DFT results

Compound, Space group, Theory, Remark, Formation energy [eV per atom], expt.
sodalite-type WAl₆Ca₄O₁₆, I4̄3m, optB86b-vdW, -, -3.08, -
dolomite CaMgC₂O₆, -, revPBE, -, -2.02, "formation enthalpy = -2330 kJ/mol (298.15 K, Holland-Powell assessment of calorimetry and phase equilibria)"
BaTm2CuO5, Pnma, PBE0, -, -2.90, -
CoSb3, Im-3, revPBE, -, -0.16, "formation enthalpy = -16 kcal/mol (single crystal, 298 K)"
δ-NaAsSe₂, -, LDA, -, -0.51, -
high-temperature GeS₂, -, HSE06, it relaxed far from the starting structure, -0.41, "formation enthalpy = -125 kJ/mol (at 298 K, by fluorine bomb calorimetry)"
Tl3AsSe3, R3m, rVV10, -, -0.30, -
cyanospinel K₂HgC₄N₄, -, r²SCAN, -, -0.01, "formation enthalpy = -32.2 kJ/mol, or -0.0303 eV/atom"
Al₃Pd₂Sm, P6/mmm, r2SCAN+rVV10, -, -0.90, -
Ag₂KPS₄, I4̄2m, r2SCAN+D3, -, -0.60, -
Tl2O, R-3m, optB86b-vdW, -, -0.64, formation enthalpy = -43.18 kcal/mol (298 K)
cementite (Fe3C), Pnma, HSEsol, -, 0.20, "formation enthalpy = 5.98 kcal/mol (orthorhombic, 298 K)"